Within PBE, chalcopyrite magnesium silicon nitride (space group I-42d) (+1.5% (001) biaxial strain) is found to have an atomic volume of 10.9 Å³/atom. orthorhombic BaO₆PbSrTi (space group Pmm2) ((001) in-plane biaxial strain of +2.4%, no out-of-plane cell relaxation) was studied in HSEsol, where its calculated smallest valence-to-conduction band gap at the same k-point equals 2.636 eV. Within r2SCAN, epsilon-LiO₅V₂ is found to have a calculated band gap of 0.41 eV. A nanosheet of indium(II) selenide was studied in HSE06@PBE, where its E_vac − E_CBM equals 4.04 eV. Within PET-OMat-S+D3(BJ) (machine-learned potential), tetragonal F₄KNaNi (space group I4mm) (uniaxially strained by +2% along [110], zero transverse strain) is found to have a strain energy of 1.572 meV per atom and a uniaxial stress (tension positive) of 1.724 GPa. orthorhombic titanium orthosilicate (space group Cmmm) was studied in LDA, where its B0 equals 276 GPa. trigonal C₄PbSi₃ (space group P3m1) (+1.5% axial strain in the [11-20] direction) was studied in AM05 (remark: doubtful: the gap is so narrow that the bands may be crossed or inverted), where its calculated smallest valence-to-conduction band gap at the same k-point equals 1.385 eV. Within PBE, quartz (silicon(IV) oxide) (space group P3₂21) is found to have an atomic volume of 13.4 Å³/atom. In the lab, it shows a volume of 12.56 Å³/atom (diffraction). orthorhombic B₂MnMoW (space group Cmmm) (-0.75% (001) biaxial strain) was studied in PBEsol, where its atomic volume equals 10.3 Å³/atom. osbornite (titanium(III) nitride) (+1.5% (001) biaxial strain) was studied in PBEsol, where its atomic volume equals 9.5 Å³/atom. Experiment gives unstrained TiN (Fm-3m) a volume of 9.49 Å³/atom (diffraction). orthorhombic Si₄TaTi (space group Amm2) (-0.5% axial strain in the [010] direction) was studied in PBEsol, where its a-axis lattice constant equals 3.578 Å, its b equals 3.510 Å, its c-axis lattice parameter equals 13.60 Å, its theoretical density equals 6.632 g/cm³, its mean NN distance equals 2.500 Å and its shortest bond length from Ta to its first coordination sphere equals 2.606 Å. Within PBE, CaF2-type nickel disilicide (at p = 12 GPa) is found to have an electronic density of states near the Fermi level (within about 0.2 eV) of 0.290 states/eV per atom, an average Fermi velocity of 6.424 10⁵ m/s, a Drude ħω_p (rms average over x, y and z) of 5.473 eV and a direction-averaged ρλ of 12.93 10⁻¹⁶ Ω m². In experiments on NiSi2 (Fm-3m) at ambient pressure, the plasma energy is 4.6 eV (Drude fit to optical constants). Within PBE+D3(BJ), SnZnO2 (space group Pm) (at 4 GPa) is found to have an atomic volume of 13.9 Å³/atom. tetragonal ordered Mg₀.₇₅Zn₀.₂₅O (space group P4/mmm) (at p = 2.5 GPa) was studied in PBEsol (remark: without LO-TO splitting), where its ω_max(Γ) equals 610 cm⁻¹. Within PBE, AsGa2BN4 (space group Pm) is found to have an atomic volume of 10.6 Å³/atom. Within MACE-MPA-0 (machine-learned potential), hexagonal GePd₄Pt (space group P-6m2) is found to have an enthalpy of formation of -0.19 eV per atom. rhombohedral ILuPTl (space group R3m) (-1.2% (0001) biaxial strain) was studied in PBE+D3(BJ), where its ε⊥ (normal to the (0001) plane) equals 0.898 %. rhombohedral C₅NbTa₂W₂ (space group R-3m) (at p = 7.5 GPa) was studied in PBEsol, where its calculated band gap equals 0.00 eV. orthorhombic AsGa₄P₂Sb (space group Pmm2) was studied in SevenNet-l3i5 (machine-learned potential), where its B0 equals 61 GPa. HfZrS4 (space group P1) was studied in r²SCAN+D3(BJ), where its energy measured from that of the C2/m ordering with an unlike-pair fraction of 33% equals 0.202 meV per atom. Within LDA, spinel CdS₄Sc₂ (fixed Lu₂CdS₄ cell) is found to have a conduction-band effective mass of 0.22 m0. CaCd2As2 (space group P-3m1) was studied in PET-OMAD-S (machine-learned potential), where its lowest zone-center optical phonon frequency (negative if imaginary) equals 64.51 cm⁻¹. Within PET-OMat-S (machine-learned potential), hexagonal MoN₂Ti (space group P-6m2) is found to have an atomic volume of 9.8 Å³/atom. Within PBE, Bi4Ti3O12 (space group C2/m) (+1.6% biaxial strain in the (001) plane) is found to have an atomic volume of 13.7 Å³/atom. Experimentally, unstrained Bi4Ti3O12 (Fmmm) has a volume of 12.97 Å³/atom (diffraction).